compound  symmetry  case  measured  functional  remark  calculated VBM–CBM gap [eV]
1T-HfS2  P-3m1  -  band gap = 1.9 eV  HSE06@PBE  -  1.71
vacancy-ordered double perovskite caesium hafnium chloride  -  (111) surface plane, film thickness 11.9 Å  bulk Cs2HfCl6 (Fm-3m): optical gap = 5.6 eV (powder, photoluminescence excitation maximum of the intrinsic 375 nm emission)  HSE06@PBE  -  5.88
zirconium titanate  #119  -  ZrTiO4 (alloy, Pbcn): band gap = 3.65 eV (diffuse reflectance at room temperature)  PBE  -  2.22
TaW2N3  P-62m  (10-10) surface, 17.3 Å film  -  PBE  -  0.00
aluminium arsenide  -  (110)-oriented film, ca. 12 Å thick, outermost arsenic exchanged for phosphorus  -  LDA  -  1.01
tellurium  #221  (111) surface plane, film thickness 10.9 Å  bulk Te (trigonal): band gap = 0.33 eV (300 K, direct)  LDA  -  0.00
fcc ytterbium  #225  (001) surface plane, film thickness 5.4 Å  bulk Yb (Fm-3m): band gap = 0 eV (a metal, no gap)  PBEsol  doubtful: so small a gap may close between the k-points  0.08
In4Ga2As5P  #8  -  -  HSE06  -  0.70
SnPbGe2  #156  (11-20) surface plane, film thickness 4.5 Å  -  PBE+D3(BJ)  -  0.37
Ag2SbPS6  #8  -  -  MS2  -  1.06
SnPbGeSiO8  #47  -  -  PW91  -  0.00
Hg2Zn3S5  -  (11-20)-oriented film, ~8 Å thick, indexed on the ordered crystal's axes, outermost S replaced by Se  -  PBEsol  -  1.47
D022 TiAl3  I4/mmm  (100) surface, 7.6 Å film  bulk TiAl3 (phase not stated): band gap = 0 eV (metallic, no gap)  PBEsol  -  0.00
TaNbO5  #11  (010) surface plane, film thickness 9.6 Å  -  HSE06@PBE  -  4.07
α-dirhodium trioxide  -  (0001) surface plane, film thickness 9.4 Å  bulk Rh2O3 (I, R-3c): band gap = 1.4 eV  WC  -  0.41
3R-MoS2  R3m  -  -  HSE06@PBE  -  1.23
monoclinic InSe  C2/m  -  InSe (phase not stated): band gap = 1.3 eV (298 K, direct, bulk)  PBE0@PBE  -  1.65
In6P2Sb3As  Pmm2  -  -  HSE06+D4  -  0.25
magnesium carbodiimide  #12  -  -  r2SCAN  -  4.19
Ta3GeSi5  C2  (001) surface, 6.6 Å film  -  PBEsol  -  0.00
AlB2N3  Imm2  (100) surface, 4.1 Å film  -  HSEsol  -  2.44
SnCSi4  #1  -  -  HSE03  -  0.43
pyrite-type zinc diselenide  -  -  -  HSE06@PBE  -  1.63
titanium orthosilicate  #65  -  -  HSE06  -  2.61